Calculated properties

Ti2Si2O7 (C2/m); HSE06; frequency of the highest optical mode at Γ calculated with the HSE06 hybrid functional, neglecting LO–TO splitting 1180 cm⁻¹; Raman scattering efficiency of the strongest peak above 50 cm⁻¹ (HSE06) 288.8 10⁻⁹ per cm and steradian; total Raman dS/dΩ (HSE06, non-LO modes with ω > 50 cm⁻¹) 510.2 10⁻⁹ per cm and steradian; HSE06 area fraction of the strongest peak in the Raman spectrum 57 %; HSE06 Raman shift of the most intense line 86 cm⁻¹
KBiCu2S3 (P-1); HSE06; frequency of the highest optical mode at Γ calculated with the HSE06 hybrid functional, neglecting LO–TO splitting 329 cm⁻¹; HSE06 Raman efficiency of the most intense line between 150 and 450 cm⁻¹ 6243.6 10⁻⁹ per cm and steradian; HSE06 Raman efficiency summed over all non-longitudinal modes between 150 and 450 cm⁻¹ 14090.9 10⁻⁹ per cm and steradian; HSE06 peak area of the strongest Raman mode in the 150–450 cm⁻¹ region, normalized to the area of the entire spectrum 34 %; Raman shift of the strongest line from 150 to 450 cm⁻¹ calculated with HSE06 315 cm⁻¹
Sr2Sc2Sn2O (I4/mmm); HSE06; frequency of the highest optical mode at Γ calculated with the HSE06 hybrid functional, neglecting LO–TO splitting 341 cm⁻¹
tricalcium uranate (R-3); HSE06; frequency of the highest optical mode at Γ calculated with the HSE06 hybrid functional, neglecting LO–TO splitting 754 cm⁻¹; HSE06 I_IR of the most intense line 2732 km/mol per formula unit; ΣI_IR/V (all modes, HSE06) 50.85 km/mol per Å³; HSE06-calculated ratio of the strongest infrared line's strength to the summed strength of all lines 35 %; position of the strongest IR peak (HSE06) 513 cm⁻¹
MnBO3 (C2/c); HSE06; frequency of the highest optical mode at Γ calculated with the HSE06 hybrid functional, neglecting LO–TO splitting 1301 cm⁻¹; HSE06 I_IR of the most intense line 1761 km/mol per formula unit; ΣI_IR/V (all modes, HSE06) 110.21 km/mol per Å³; HSE06-calculated ratio of the strongest infrared line's strength to the summed strength of all lines 35 %; position of the strongest IR peak (HSE06) 1218 cm⁻¹
Ba6CeO8 (Fm-3m); HSE06; frequency of the highest optical mode at Γ calculated with the HSE06 hybrid functional, neglecting LO–TO splitting 529 cm⁻¹; HSE06 I_IR of the most intense line 4137 km/mol per formula unit; ΣI_IR/V (all modes, HSE06) 34.15 km/mol per Å³; HSE06-calculated ratio of the strongest infrared line's strength to the summed strength of all lines 38 %; position of the strongest IR peak (HSE06) 133 cm⁻¹
β-tellurium dioxide (Pbca); HSE06+D3; frequency of the highest optical mode at Γ calculated with the HSE06 hybrid functional, neglecting LO–TO splitting 789 cm⁻¹; Raman scattering efficiency of the strongest peak above 50 cm⁻¹ (HSE06) 785.9 10⁻⁹ per cm and steradian; HSE06 area fraction of the strongest peak in the Raman spectrum 24 %; total Raman dS/dΩ (HSE06, non-LO modes with ω > 50 cm⁻¹) 3238.7 10⁻⁹ per cm and steradian; HSE06 Raman shift of the most intense line 684 cm⁻¹ [expt.: TeO2 (P41212): highest zone-centre phonon = 786 cm⁻¹ (at 85 K, by Raman scattering, on a single crystal)]
Sr8Bi5I (I-4); HSE06; frequency of the highest optical mode at Γ calculated with the HSE06 hybrid functional, neglecting LO–TO splitting 134 cm⁻¹; HSE06 I_IR of the most intense line 724 km/mol per formula unit; ΣI_IR/V (all modes, HSE06) 4.09 km/mol per Å³; HSE06-calculated ratio of the strongest infrared line's strength to the summed strength of all lines 33 %; position of the strongest IR peak (HSE06) 97 cm⁻¹